DFT results

r2SCAN+rVV10 run on Br6 Rb1 Tc1 Tl1 in C2/c finished: Θ_CW = -51 K
r2SCAN meta-GGA run on Ir1 Si2 Y1 in Immm finished: volume per atom = 17.7 Å³ per atom
r2SCAN meta-GGA run on PdPt2Ag in P4/mmm finished: mean Bader effective charge Q_B of Pd = 0.10 e, mean Bader effective charge Q_B of Pt = -0.20 e, mean Bader effective charge Q_B of Ag = 0.29 e
r2SCAN meta-GGA run on rutile SnO2 in P4_2/mnm finished: elastic constant C11 = 254 GPa, elastic constant C12 = 174 GPa, elastic constant C13 = 152 GPa, elastic constant C33 = 438 GPa, elastic constant C44 = 99.5 GPa, elastic constant C66 = 205 GPa; vs experiment: C11 261.7 GPa (cassiterite (rutile structure), 298 K), C12 177.2 GPa (cassiterite (rutile structure), 298 K), C13 156 GPa (single crystal, ultrasonic pulse superposition), C33 449.6 GPa (single crystal), C44 103.1 GPa (cassiterite (rutile structure), 298 K), C66 207.4 GPa (cassiterite (rutile structure), 298 K)